Computed values

According to Boltzmann equation in r2SCAN+rVV10, ZrPtSe4 in R-3m, #166 (temperature: 300) has a mean κ_lat at room temperature obtained by solving the phonon Boltzmann equation with r2SCAN force constants of 21.44 W/m·K, a minimum over directions of the lattice thermal conductivity κl at room temperature from r2SCAN Boltzmann transport of 1.48 W/m·K and an off-diagonal fraction κOD/κL at room temperature (BTE, r2SCAN) of 1 %.
At the r2SCAN with independent particles and HSE06's gap, at 589 nm level, Sn2GaHg3F9 in P-1, #2 shows a double refraction at 589 nm (if that is longer than the direct-gap wavelength) of 0.919 and a real part of the refractive index at 589 nm (provided the direct gap exceeds the photon energy) of 2.26.
At the PBEsol level, YRhSi3 in I4mm shows a cell volume per atom of 16.6 Å^3/atom.
According to HSE06, RbH in P6_3/mmc, #194 has a cell volume per atom of 26.9 Å^3/atom. Measurements on RbH (Fm-3m) find a volume of 27.35 Å³/atom (298 K, diffraction).
At the strained cells' stresses (r2SCAN) level, defect chalcopyrite In2ZnSe4 (temperature: 300, bands: hse06, carriers: holes, doping: 19) shows an input longitudinal modulus for the AMSET calculation of 61 GPa.
According to r2SCAN, of the electrons alone, at long wavelengths, AuNaF4 in P4/mbm, #127 has a n of 1.551 and a birefringence of 0.039.
According to HSE06, Li9Br7Cl2 in Fm-3m, #225 has a calculated lowest direct bandgap of 6.37 eV.
At the r2SCAN+rVV10 level, TaInOBr4 in C2, #5 shows a cell volume per atom of 26.6 Å^3/atom.